MoFeSn (P63/mmc) (-1% biaxial strain in the (0001) plane) was studied in PET-OMat-S (machine-learned potential), where its cell volume per atom equals 16 A^3/atom.

Within PBEsol, Ag is found to have a cell volume per atom of 17 A^3/atom. Experimentally, Ag (Fm-3m) has a volume of 17.05 Å³/atom (293 K, diffraction).